Comparing methods with experiment: volume

### C18H16Cl4N2O2 (P-1)
| source | value | notes |
|---|---|---|
| r²SCAN+rVV10 | 10.38 Å³/atom | calculated |
| measured | 11.04 Å³/atom | 273 K, diffraction |

### Bi4O5Br2 (P21)
| source | value | notes |
|---|---|---|
| r2SCAN meta-GGA | 20.49 Å³/atom | calculated |
| measured | 19.79 Å³/atom | diffraction |
| measured | 19.86 Å³/atom | diffraction |

### Na6U2Mo4O21 (P-1)
| source | value | notes |
|---|---|---|
| r2SCAN meta-GGA | 14.12 Å³/atom | calculated |
| measured | 14.33 Å³/atom | diffraction |

### Li4Ge5O12 (P-1)
| source | value | notes |
|---|---|---|
| r2SCAN meta-GGA | 9.89 Å³/atom | calculated |
| r²SCAN+rVV10 | 9.74 Å³/atom | calculated |
| measured | 9.88 Å³/atom | diffraction |

### LiTa3O8 (C2/c)
| source | value | notes |
|---|---|---|
| r2SCAN meta-GGA | 11.46 Å³/atom | calculated |
| HSE06 hybrid DFT | 11.49 Å³/atom | calculated |
| DFT (PBEsol) | 11.42 Å³/atom | calculated |
| measured | 11.41 Å³/atom | diffraction |

### A15 V3Pb (Pm-3n)
| source | value | notes |
|---|---|---|
| HSE06 hybrid DFT | 15.29 Å³/atom | calculated |
| DFT (PBEsol) | 15.22 Å³/atom | calculated |
| DFT-LDA | 14.72 Å³/atom | calculated |
| measured | 15.04 Å³/atom | diffraction |

### Ag2PO3F (C2/c)
| source | value | notes |
|---|---|---|
| r2SCAN meta-GGA | 13.43 Å³/atom | calculated |
| measured | 13.63 Å³/atom | 293 K, diffraction |

### K2MnV4O12 (P21/c)
| source | value | notes |
|---|---|---|
| r²SCAN+U | 16.12 Å³/atom | calculated |
| measured | 16.13 Å³/atom | 293 K, diffraction |

### TlU2Se6 (Immm)
| source | value | notes |
|---|---|---|
| SevenNet-0 (machine-learned potential) | 27.89 Å³/atom | calculated |
| CHGNet 0.3.0 (machine-learned potential) | 27.54 Å³/atom | calculated |
| DFT (PBEsol) | 25.48 Å³/atom | calculated |
| measured | 26.97 Å³/atom | 100 K, diffraction |

### BaCu(CO3)F2 (Pbcm)
| source | value | notes |
|---|---|---|
| r2SCAN meta-GGA | 12.47 Å³/atom | calculated |
| r²SCAN+U+rVV10 | 12.21 Å³/atom | calculated |
| measured | 12.48 Å³/atom | diffraction |

### C4H6CuO6 (P21/c)
| source | value | notes |
|---|---|---|
| r²SCAN+rVV10 | 8.74 Å³/atom | calculated |
| measured | 9.67 Å³/atom | 290 K, diffraction |
| measured | 9.67 Å³/atom | 293 K, diffraction |
| measured | 9.58 Å³/atom | 150 K, diffraction |
| measured | 9.76 Å³/atom | 290 K, diffraction |

### hexagonal BN
| source | value | notes |
|---|---|---|
| vdW-DF-C09 | 8.573 Å³/atom | calculated |
| PBE+D2 | 8.465 Å³/atom | calculated |
| DFT-LDA | 8.702 Å³/atom | calculated |
| measured | 9.04 Å³/atom | diffraction |